According to r2SCAN, barium zirconium oxide (I4/mcm) (+3% biaxial strain in (001), no Poisson relaxation) has a computed band gap of 3.48 eV. Experimentally, unstrained BaZrO3 (Pm-3m) has a band gap of 4.93 eV (powder, diffuse reflectance).
At the MS-PBEl level, TiMgSe₃ (R3̄) shows a volume of 22.7 Å³/atom.
At the r2SCAN level, WScN₃ (Ama2) shows a lowest optical phonon at the zone centre (negative if imaginary) of 89.59 cm⁻¹, a mean electronic relative permittivity of 7.825 and a long-wavelength refractive index (mean over directions) of 2.797.
According to SevenNet-l3i5 (machine-learned potential), MgBa₃O (Pm3̄m) has a longitudinal speed of sound in a polycrystal of 2.516 km/s, a transverse speed of sound in a polycrystal of 1.554 km/s and an elastic Debye temperature of 152.2 K.
According to HSE12, nickel thioindate (C2/m) has a largest spin moment on one atom of 1.611 μB.
According to rVV10, Zr₃SeTe₅ (P3m1) has a bulk modulus of 30 GPa.
At the HISS level, WCuSe₄ (P2/c) shows a density of states within about 0.4 eV of the Fermi level of 0.303 states/eV per atom.
At the HSE06 level, NiCo₂VTa₂ (C2/m) shows a lowest optical phonon at the zone centre (negative if imaginary) of 103.8 cm⁻¹.
At the r2SCAN level, ScKTe₂ (R3̄m) shows a volume of 32.6 Å³/atom.
According to r2SCAN+D3(BJ), Hg₂CdMg₃Se₂Te₄ (P1) (remark: doubtful) has a hole mass (harmonic mean over directions) of 0.594 m_e.
According to PBEsol, Zn₃HgS₃Se (P3m1) (remark: doubtful) has a mean electronic relative permittivity of 7.410, a mean lattice thermal conductivity at 300 K of 3.457 W/(m K), a lattice thermal conductivity across the c axis at 300 K of 4.327 W/(m K), a lattice thermal conductivity along the c axis at 300 K of 1.715 W/(m K), a mean lattice thermal conductivity at 300 K with a single isotope of each element of 3.577 W/(m K) and a long-wavelength refractive index (mean over directions) of 2.722.
According to PBEsol, Mn₃Hg₂S₂Te₃ (R3m) (remark: not the ground state) has a computed band gap of 0.00 eV.
According to HSE06, AuZnRbS₂ (Cmme) (remark: without LO-TO splitting) has a highest zone-center phonon of 336 cm-1.
At the TASK level, Al₄BP₅ (R3m) shows a computed smallest direct gap of 1.727 eV.
According to LDA, Nb₂SeS (Pmm2) (remark: doubtful: it includes the strain energy of another functional's geometry) has an energy of mixing from NbS and NbSe in the P-6m2 structure of -8.735 meV/atom.
At the AM05 level, ZnGa₂GeN₄ (I4̄) shows a volume of 11.4 Å³/atom.
At the r2SCAN level, Zn₄O₃S (I4̄2m) (at 4 gigapascals) shows a change in volume of -2.924 %.
According to SevenNet-l3i5 (machine-learned potential), AlGa₅P₆ (Pmm2) has a volume of 20.8 Å³/atom.
At the PET-OMAD-S (machine-learned potential) level, Sc6Ga2C (Fm-3m) shows a volume of 18.8 Å³/atom.
According to r2SCAN, Sn₂Ni₂ScLa (P3̄m1) (at 3 gigapascals) has a change in volume of -3.069 %.
According to MS2, Ag₅La (F4̄3m) has a density of states within about 0.2 eV of the Fermi level of 0.549 states/eV per atom.
At the HSE06 level, Sn₂HfO₆ (P3̄1m) (+1.2% uniaxial strain parallel to [0001]) shows a computed band gap of 4.90 eV.
According to r2SCAN+D3(BJ), BeZnSe2 (P-4m2) has a mean electronic relative permittivity of 5.974, a long-wavelength refractive index (mean over directions) of 2.444 and a birefringence (extraordinary less ordinary index) of 0.024.
According to PBEsol, ZnAuZrSc (P4mm) has a bulk modulus of 113 GPa.